DFT results

Q: What does HSE give for 3R-CuInO2 (sheared by +2.25% between the [0001] and [11-20] axes)?
A: The computed smallest direct gap is 2.646 eV, the energy relative to the unstrained cell is 0.417 meV/atom and the shear stress is 0.434 GPa.

Task: estimate the SCAN result for trigonal TiZrTaSe6 (No. 156) ((0001) in-plane biaxial strain of -3%).
Answer: density of states within about 0.2 eV of the Fermi level 0.358 states/eV per atom

Experiment gives unstrained TaS2 (Fmm2) a volume of 35.06 Å³/atom (diffraction).
Q: What does rev-vdW-DF2 give for rhombohedral TaS2 (No. 166) (+2% uniaxial deformation along [0001])?
A: The volume is 19.7 Å³ per atom.

Q: What does r2SCAN+rVV10 give for tetragonal MnFe2PdCo2 (No. 99) (remark: doubtful: it relaxed to a cell whose proportions differ from the given one's by over 8%)?
A: The volume is 12.4 Å³ per atom.

Task: estimate the GGA-PBEsol result for hexagonal Zr3CN2 (No. 194).
Answer: formation energy -1.53 eV per atom

Q: What does WC give for hexagonal Fe3AlSn2 (No. 191)?
A: The formation energy is -0.11 eV per atom.

Q: What does vdW-DF2 give for tetragonal Ba2Ni2Pd2Sb3 (No. 119)?
A: The formation energy is -0.52 eV per atom.

Task: estimate the MACE-MPA-0 (machine-learned potential) result for orthorhombic ordered Hf0.75Zr0.25Se2 (No. 47) (remark: doubtful: it relaxed to a cell whose proportions differ from the given one's by over 8%).
Answer: formation energy -1.01 eV per atom

Task: estimate the LDA result for Sc2O (I41/amd) (remark: doubtful: it includes the strain energy of another functional's geometry).
Answer: formation energy -2.30 eV per atom

Task: estimate the HSE result for Ge3Si2 (Imma) (remark: doubtful: it includes the strain energy of another functional's geometry).
Answer: formation energy 0.01 eV per atom

Q: What does vdW-DF2 give for tetragonal CoInGe (No. 129)?
A: The magnetic moment is 0.19 μB per atom.

Task: estimate the r2SCAN+rVV10 result for La2Ag2ZnCd (P-3m1).
Answer: formation energy -0.33 eV per atom

Q: What does GFN1-xTB (tight binding) give for cubic ordered Sn0.5Si2.5N4 (No. 216) (remark: without LO-TO splitting)?
A: The highest zone-center phonon is 832 cm⁻¹.

Q: What does LC-ωPBE give for stannite-type CuMn2InSe4 (No. 121)?
A: The computed smallest direct gap is 6.456 eV and the largest spin moment on one atom is 4.534 μB.

As measured, ZnTe (F-43m) has a Poisson's ratio of 0.3.
Q: What does r2SCAN+D3(BJ) give for ZnTe (R-3m)?
A: The elastic constant C13 is 8.12 GPa, the elastic constant C33 is 27.05 GPa, the elastic constant C44 is 8.03 GPa and the Poisson's ratio (Hill average) is 0.247.

Task: estimate the rVV10 result for Pb4H8N2S2 (C2/c) (on the lattice of Sn4H8N2S2).
Answer: computed band gap 1.35 eV

Task: estimate the r²SCAN result for hexagonal Rh4Co5Ni (No. 187).
Answer: magnetic moment 1.26 μB per atom

Task: estimate the r2SCAN0 result for tetragonal Na2MgH4 (No. 139).
Answer: volume 12.1 Å³ per atom

Q: What does r²SCAN give for orthorhombic SrHgGeSe4 (No. 40) (at a pressure of 2 GPa)?
A: The electron effective mass is 0.45 electron masses.

Task: estimate the PET-OMAD-S (machine-learned potential) result for tetragonal Sc4PdAg3 (No. 123).
Answer: bulk modulus 91 GPa

Task: estimate the GGA-PBEsol result for Pt5CuP (P4/mmm).
Answer: density of states within about 0.2 eV of the Fermi level 0.779 states/eV per atom

Task: estimate the GGA-PBEsol result for tetragonal Cs2PdHgBr6 (No. 139) (remark: doubtful: two programs disagree under PBEsol).
Answer: reflectance at 589 nm 28.14 % and extinction coefficient at 589 nm 1.406

Task: estimate the LDA result for hexagonal YBr3 (No. 176).
Answer: electron effective mass 1.35 electron masses

Task: estimate the LDA+U result for VNbO4 (Cmm2) (spins 120° spiral).
Answer: magnetic moment 0.00 μB per atom